Crystal, Space group, System, Functional, Remark, Volume [Å³/atom], experiment
ordered Ga1.5In0.5O3, Cm, -, MACE-MPA-0 (machine-learned potential), -, 11.9, -
MgCo2O3, P3m1, at 16 GPa, CHGNet 0.3.0 (machine-learned potential), doubtful: it relaxed to a cell whose proportions differ from the given one's by over 8%, 10.8, -
Tl3PBr6, Fm-3m, at 1 GPa, DFT (PBE), -, 34.3, -
CoFePt2Ni4, Pmmm, +1.6% biaxial strain in the (001) plane, EAM (force field), -, 11.7, -
Si3Ge3N8, Pm, +1.5% biaxial strain in the (010) plane, MACE-MPA-0+D3(BJ) (machine-learned potential), -, 11.7, -
scandium nitride, P63/mmc, started as NiAs type, MACE-MPA-0 (machine-learned potential), -, 12.0, ScN (Fm-3m): volume 11.39 Å³/atom (diffraction)
ScPb2NbO6, Amm2, -1% biaxial strain in the (001) plane, MS2, -, 13.8, -
CuBiH4, Cmmm, at 8 GPa, optB88-vdW, -, 10.2, -
ordered Sn0.6Ge0.4, P4/mbm, +1% uniaxial strain along [110], revTPSS, -, 23.2, -
PbSi3C2Ge2, Cmm2, -2% uniaxial strain along [001], PET-MAD-S 1.6 (machine-learned potential), -, 16.9, -
MgZnO2, Cm, -0.75% biaxial strain in the (001) plane, PET-OMAD-S+D3(BJ) (machine-learned potential), -, 11.5, -
ordered W0.5Mo0.5N, Pnnm, +1.6% biaxial strain in the (001) plane, DFT (PBE), -, 10.4, -
LaYGa2O6, R32, +1% uniaxial strain along [0001], PET-OMat-S (machine-learned potential), -, 11.9, -
rock-salt sodium fluoride, Fm-3m, -, optB88-vdW, -, 12.5, "volume 12.49 Å³/atom (341 K, diffraction)"
CsCl-type AlCo, -, -, optB86b-vdW, -, 11.4, -
LuFe2, Fd-3m, -, MACE-MPA-0 (machine-learned potential), -, 15.4, -